Simulation summary

Compound & Space group & Case & Method & Remark & Result & measured \\
\hline
Ti$_{2}$Cu$_{2}$Co$_{2}$ZnAl & P$\bar{4}$m2 & - & DFT-PBEsol & without LO-TO splitting & ω$_{max}$(Γ) 335 cm-1 & - \\
Cd$_{5}$OTe$_{4}$ & I$\bar{4}$m2 & - & DFT-HSE06 & - & computed band gap 1.2 eV & - \\
LiSeO4 & P-1 & - & MACE-MPA-0+D3(BJ) (machine-learned potential) & - & arithmetic mean of the Voigt and Reuss shear moduli 20.99 GPa; isotropic Young's modulus in the Voigt–Reuss–Hill (VRH) scheme 53.71 GPa; Voigt-Reuss-Hill Poisson ratio ν$_{VRH}$ 0.279; isotropic aggregate V$_{P}$ 4.581 km s⁻¹; transverse wave speed c$_{T}$ in a polycrystalline solid 2.535 km s⁻¹; Debye temperature from elastic constants 360.4 K & - \\
Cs$_{2}$InCrCl$_{6}$ & Fm$\bar{3}$m & - & r2SCAN+rVV10 & not the ground state & net magnetic moment μ 0.3 μB per atom & - \\
VNbMoRu$_{3}$ & P4mm & - & DFT-r2SCAN & - & average volume per atom 15 Å3/atom & - \\
CaCd$_{2}$P$_{2}$ & P$\bar{3}$m1 & +1% biaxial strain in the (0001) plane & DFT-PBEsol & doubtful & ε$_{∞}$ (isotropic average) 12.38; long-wavelength refractive index n$_{∞}$ averaged over polarisation directions 3.519 & - \\
LiIrF$_{6}$ & R$\bar{3}$m & - & SevenNet-0 (machine-learned potential) & - & heat of formation -1.7 eV/atom & - \\
VAu$_{2}$ & C2/m & - & RPA@r2SCAN & - & heat of formation 0.0 eV/atom & - \\
Cs$_{3}$Rb$_{3}$Bi$_{2}$ & P3m1 & -1.6% biaxial strain in the (0001) plane & PET-OMAD-S (machine-learned potential) & - & average volume per atom 51 Å3/atom & - \\
PtV$_{2}$S$_{6}$ & C2/m & at 6 GPa & r2SCAN+D3(BJ) & - & DOS within ~0.2 eV of E$_{F}$ 0.168 states/eV per atom & - \\
Y$_{2}$MnPt$_{3}$Si$_{4}$ & P$\bar{4}$m2 & - & r2SCAN+rVV10 & - & average volume per atom 17 Å3/atom & - \\
Rb$_{3}$NaAu$_{2}$Sb$_{2}$ & Pm & on the lattice of K3NaAu2Sb2 & DFT-PBEsol & - & arithmetic mean of the Voigt and Reuss shear moduli 9.35 GPa; isotropic Young's modulus in the Voigt–Reuss–Hill (VRH) scheme 25.26 GPa; Voigt-Reuss-Hill Poisson ratio ν$_{VRH}$ 0.350; isotropic aggregate V$_{P}$ 2.571 km s⁻¹; transverse wave speed c$_{T}$ in a polycrystalline solid 1.234 km s⁻¹ & - \\
TaRhAu & I4mm & - & DFT-r2SCAN & - & average volume per atom 16 Å3/atom & - \\
Sr$_{5}$CaO$_{6}$ & C2/m & -3% biaxial strain in the (010) plane, other dimensions held & rigid-ion Morse (force field) & - & strain energy 19.32 meV per atom; avg. in-plane stress (+ = tension) -6.796 GPa & - \\
Cd$_{5}$S$_{2}$Se$_{3}$ & I4/mmm & - & DFT (LDA) & - & DOS within ~0.2 eV of E$_{F}$ 0.266 states/eV per atom & - \\
SrCaZn$_{2}$Cl$_{8}$ & I$\bar{4}$ & - & PET-OMat-S (machine-learned potential) & - & average volume per atom 25 Å3/atom & - \\
Cd$_{5}$HgSSe$_{5}$ & P3m1 & - & Stillinger-Weber (force field) & - & min. optical phonon freq. at Γ (imag. as negative) 31.88 cm-1 & - \\
HfSiO$_{4}$ & I4$_{1}$/amd & +0.5% biaxial strain in the (001) plane & HSE06+BSE & doubtful: the k-points may have missed a band edge, or a crossing of bands & binding energy E$_{b}$ of the lowest-energy direct exciton 1.071 eV & - \\
TiSTe & P3m1 & +3.6% biaxial strain in the (0001) plane, other dimensions held & HSE06+D3(BJ) & - & computed band gap 0.2 eV & - \\
Y$_{4}$CoCuS$_{2}$ & Amm2 & -3% biaxial strain in the (001) plane & DFT-PBEsol & - & DOS within ~0.2 eV of E$_{F}$ 0.648 states/eV per atom; strain energy 25.34 meV per atom; avg. in-plane stress (+ = tension) -6.825 GPa & - \\
gamma-Si3N4 & Fd-3m & -1.5% biaxial strain in the (111) plane & GFN1-xTB (tight binding) & - & average volume per atom 9 Å3/atom & unstrained Si3N4 (P63/m): volume = 10.39 Å³/atom (150 K, diffraction) \\
Cr3Co & Pm-3n & -1.6% uniaxial strain along [001] & DFT-HSE06 & - & net magnetic moment μ 0.7 μB per atom & - \\
MnCoGe & Pnma & +1.12% shear strain between [100] and [001] & PBEsol+DMFT & - & largest long-lived d-shell local moment in the paramagnetic state 2.975 μB; largest instantaneous d-electron local moment 3.259 μB & - \\
Ga$_{2}$AlN$_{2}$P & Imm2 & +1% biaxial strain in the (010) plane, other dimensions held & DFT-r2SCAN & - & median optical excitation energy 6.232 eV; strain energy 2.776 meV per atom; avg. in-plane stress (+ = tension) 3.272 GPa & - \\
Fe3CoPtNi7 & Pmmm & - & DFT-HSE06 & - & net magnetic moment μ 1.5 μB per atom & - \\
NaGaCr$_{2}$O$_{8}$ & C2/m & - & LDA+U & - & computed minimum vertical band gap 2.477 eV & - \\
Te$_{2}$O$_{3}$F$_{2}$ & P$\bar{1}$ & +3.6% uniaxial strain along [100] & OFR2 & - & photon energy at which the absorption coefficient reaches 10 μm⁻¹ 3.762 eV; reflectance at 589 nm 15.09 %; real part of the complex refractive index at 589 nm 2.270; k (589 nm) 0.000; real part of the complex refractive index at 193 nm 2.067; k (193 nm) 1.184 & - \\
C$_{8}$H$_{6}$N$_{2}$O$_{2}$Se$_{4}$ & P$\bar{1}$ & on the lattice of C8H6N2O2S4 & HSE06+D3(BJ) & - & computed band gap 1.1 eV & - \\
HfZrO$_{4}$ & I4$_{1}$/a & - & MS2 & - & average volume per atom 11 Å3/atom & - \\
Cs$_{2}$NiF$_{5}$ & P4/mmm & - & MS1 & doubtful: it includes the strain energy of another functional's geometry & heat of formation -2.4 eV/atom & - \\
C$_{2}$HCl$_{5}$ & Pnma & +0.8% uniaxial strain along [001] & r2SCAN+D3(BJ) & - & computed band gap 4.9 eV & - \\
La$_{6}$HfNbBi$_{10}$ & P$\bar{3}$1m & - & DFT-r2SCAN & - & heat of formation -0.9 eV/atom & - \\